Calculated properties

When C24H16S2 (P21/c) is measured, the volume is 10.14 Å³/atom (293 K, diffraction). With PET-MAD-S 1.6+D3(BJ) (machine-learned potential), we obtain for C24H16S2 (P21/c) an atomic volume of 9.7 Å³ per atom. With ωB97X, we obtain for Zr2SiGeO8 (I-4m2) a photon energy at which the absorption coefficient reaches 10 μm⁻¹ of 12.18 eV, a power reflection coefficient at 589 nm of 6.335 %, an optical constant n at 589 nm of 1.673, an absorption index k at 589 nm of 0.000, an optical constant n at 193 nm of 1.752 and an absorption index k at 193 nm of 0.000. With DFT-LDA, we obtain for Fe5Mn3 (I4/mmm) (remark: doubtful: it includes the strain energy of another functional's geometry) an E_f of 0.09 eV atom⁻¹. Calculations on Li6AsP (P-6m2) with PET-OMat-S+D3(BJ) (machine-learned potential) yield an elastic tensor component C44 of 26.53 GPa, a ν (Hill average) of 0.144, a polycrystalline longitudinal sound velocity of 6.608 km/s, an isotropic aggregate V_S of 4.261 km/s and a θ_D^el of 576.4 K. With GGA-PBEsol, we obtain for CuAl2-type FeSn2 (+4.5% shear strain between [100] and [001]) a mean nearest-neighbor separation of 2.678 Å, a shortest center-to-vertex distance in the Sn coordination polyhedron of 2.703 Å and a longest center-to-vertex distance in the Sn coordination polyhedron of 3.446 Å. Calculations on MoB (I41/amd) (+2% uniaxial strain along [001]) with DFT-LDA yield a density of states within about 0.2 eV of the Fermi energy of 0.345 states/eV per atom. With vdW-DF2, we obtain for Pt5SSe8Te (P3m1) (+0.75% biaxial strain in the (0001) plane) a density of states within about 0.4 eV of the Fermi energy of 0.276 states/eV per atom. With N12, we obtain for Zr3MoSe6 (R-3) a net magnetization of 0.10 μ_B/atom. With MACE-MPA-0+D3(BJ) (machine-learned potential), we obtain for CsNaZnS2 (C2/c) an E_f of -1.12 eV atom⁻¹. Calculations on Fe3CoNi2 (C2/m) (on the lattice of Fe3CoPd2) with SevenNet-0 (machine-learned potential) (remark: doubtful: it relaxed to a cell whose proportions differ from the given one's by over 8%) yield a shear modulus (VRH average) of 28.07 GPa, a Hill Young's modulus E_H of 77.90 GPa, a ν (Hill average) of 0.387, a polycrystalline longitudinal sound velocity of 4.505 km/s, an isotropic aggregate V_S of 1.932 km/s and a θ_D^el of 278.9 K. With PET-OMat-S (machine-learned potential), we obtain for Cd3SbI3 (Pm-3m) a polycrystalline longitudinal sound velocity of 2.930 km/s, an isotropic aggregate V_S of 1.572 km/s and a θ_D^el of 161.4 K. With vdW-DF3-opt1, we obtain for La2PbI2 (R-3m) (-0.5% biaxial strain in the (001) plane) an atomic volume of 39.2 Å³ per atom. With GGA-PBEsol, we obtain for CsTlTcFCl5 (P4mm) a computed bandgap energy of 0.00 eV. Calculations on Mg4Zn4S7Se (P3m1) with r²SCAN yield an atomic volume of 21.4 Å³ per atom. With DFT-LDA, we obtain for AgAlSe2 (Ibam) (remark: doubtful: it includes the strain energy of another functional's geometry) an E_f of -0.48 eV atom⁻¹. With r²SCAN, we obtain for MgHg6Se5Te2 (R3m) an E_f of -0.35 eV atom⁻¹. With GGA-PBEsol, we obtain for HfFeRhIn (F-43m) an elastic tensor component C44 of 105.0 GPa, a ν (Hill average) of 0.286, a polycrystalline longitudinal sound velocity of 5.115 km/s, an isotropic aggregate V_S of 2.800 km/s and a θ_D^el of 373.4 K. Experiment gives LiCoO2 (R-3m) a formation enthalpy of -678.1 kJ/mol, or -1.757 eV/atom (powder, 298 K, high-temperature oxide melt drop solution calorimetry). Calculations on LiCoO2 (P63/mmc) with r²SCAN yield an E_f of -1.75 eV atom⁻¹. With GGA-PBEsol, we obtain for Pd2Zn3 (P-3m1) an E_f of -0.34 eV atom⁻¹. With r2SCAN+rVV10, we obtain for MgBi2O4 (C2/m) an orientationally averaged effective hole mass (harmonic average) of 0.909 m_0. With GGA-PBEsol, we obtain for Mg3Y3RhCuZn (P-62c) (+3.38% shear strain between [1-100] and [11-20]) a density of states within about 0.4 eV of the Fermi energy of 0.716 states/eV per atom, an energy relative to the unstrained structure of 1.810 meV/atom and a shear stress of 0.850 GPa. Calculations on MgZn3Po4 (P-43m) with HSE yield a CBM effective mass of 0.04 m_0. With PET-OMat-S (machine-learned potential), we obtain for Au2CuSn (P4/mmm) an atomic volume of 18.0 Å³ per atom. Calculations on Y4AlSiNO8 (P21/c) with MACE-MPA-0 (machine-learned potential) yield a shear modulus (VRH average) of 63.66 GPa, a Hill Young's modulus E_H of 164.5 GPa, a ν (Hill average) of 0.292, a polycrystalline longitudinal sound velocity of 6.998 km/s, an isotropic aggregate V_S of 3.795 km/s and a θ_D^el of 525.0 K.